Simulation summary

At the HSE06@PBE level, WMo<sub>3</sub>S<sub>8</sub> [Pmm2, #25] (+0.8% biaxial strain in the (001) plane) shows a calculated E<sub>g</sub> of 1.32 eV.
According to GGA-PBE, LiPbAlBi2 [Pmmm] has a calculated E<sub>g</sub> of 0.00 eV.
In the lab, LiBr (Fm-3m) shows a band gap of 7.6 eV (NaCl structure). According to GGA-PBE, rock-salt lithium bromide [Fm-3m, #225] has a calculated E<sub>g</sub> of 4.81 eV.
At the GGA-PBE level, ScNb [R-3m, #166] shows a calculated E<sub>g</sub> of 0.00 eV.
According to GGA-PBE, Ga2AlInAs3Sb [Pmm2] (-4.5% biaxial strain in the (010) plane, other dimensions held) has a calculated E<sub>g</sub> of 0.00 eV.
According to r2SCAN+rVV10, LaOBiSe<sub>2</sub> [P4/nmm, #129] (on the lattice of LaOBiS2) has a calculated E<sub>g</sub> of 0.65 eV.
According to AM05, Ti<sub>2</sub>CoCu [P2<sub>1</sub>/m, #11] has a calculated E<sub>g</sub> of 0.00 eV.
When WMoS2Se2 (alloy, P63/mmc) is measured, the optical gap is 1.74 eV (nanostructure, UV-Vis absorbance). According to GGA-PBE, WMoS<sub>2</sub>Se<sub>2</sub> [P-6m2, #187] has a calculated E<sub>g</sub> of 0.83 eV.
At the LDA level, Ti<sub>3</sub>MoSi<sub>8</sub> [Amm2, #38] shows a calculated E<sub>g</sub> of 0.00 eV.
At the GGA-PBEsol level, Zn<sub>3</sub>SSe<sub>2</sub> [Immm, #71] shows a calculated E<sub>g</sub> of 0.00 eV.
When Si0.70Ge0.30 (alloy, amorphous) is measured, the optical gap is 1.5 eV (film, hydrogenated (a-Si1-xGex:H)). According to LDA, Ge<sub>3</sub>Si<sub>7</sub> [Cm, #8] has a calculated E<sub>g</sub> of 0.43 eV.
At the PBE+D3(BJ) level, ordered W0.5Mo0.5PBr [P-6m2, #187] (keeping the WMoP2Cl2 lattice) shows a calculated E<sub>g</sub> of 0.00 eV.
According to HSE, Fe<sub>2</sub>SSe [P4mm, #99] (remark: doubtful) has a calculated E<sub>g</sub> of 0.00 eV.
According to GGA-PBEsol, TaW<sub>2</sub>MoN<sub>4</sub> [P-3m1, #164] (-0.8% biaxial strain in the (0001) plane) has a calculated E<sub>g</sub> of 0.00 eV.
In the lab, unstrained TiN (rock-salt (B1), Fm-3m) shows a band gap of 0 eV (a metal, no gap). At the r²SCAN level, rock-salt titanium nitride [Fm-3m, #225] (-2% biaxial strain in the (110) plane) shows a calculated E<sub>g</sub> of 0.00 eV.
At the HSE06@PBE level, GeSi<sub>3</sub>O<sub>8</sub> [P-4, #81] (+1% biaxial strain in the (001) plane) shows a calculated E<sub>g</sub> of 7.17 eV.
When unstrained Pd3Bi2Se2 (C2/m) is measured, the band gap is 0 eV (a metal, no gap). According to LDA, parkerite-type Pd<sub>3</sub>Bi<sub>2</sub>Se<sub>2</sub> (-1% biaxial strain in the (100) plane) has a calculated E<sub>g</sub> of 0.00 eV.
According to HSE06@PBE, Ge<sub>2</sub>Si<sub>3</sub>C<sub>5</sub> [P3m1, #156] (+3% biaxial strain in the (0001) plane, other dimensions held) has a calculated E<sub>g</sub> of 2.79 eV.
According to GGA-PBE, W<sub>3</sub>MoSe<sub>8</sub> [Pmm2, #25] (+3.6% uniaxial strain along [010], other dimensions held) has a calculated E<sub>g</sub> of 1.03 eV.
At the PBE0@PBE level, an ultrathin sheet of PtPdS<sub>4</sub> shows a calculated E<sub>g</sub> of 2.46 eV.
At the GGA-PBE level, Nb4CN3 [Pm] (-0.5% biaxial strain in the (100) plane) shows a calculated E<sub>g</sub> of 0.00 eV.
At the GW (G₀W₀@PBE) level, rhombohedral perovskite cesium germanium bromide (+2% biaxial strain in the (0001) plane, other dimensions held) shows a calculated E<sub>g</sub> of 2.99 eV.
According to GLLB-SC, Ga<sub>2</sub>AlAs<sub>3</sub> [Imm2, #44] (+4.5% biaxial strain in the (001) plane, other dimensions held) has a calculated E<sub>g</sub> of 0.63 eV.
When KI (Fm-3m) is measured, the band gap is 6.3 eV (rocksalt, 80 K, direct, Γ15(3/2)-Γ1 interband threshold, optical absorption). At the PBE+D3(BJ) level, KI [Fm-3m] shows a calculated E<sub>g</sub> of 4.03 eV.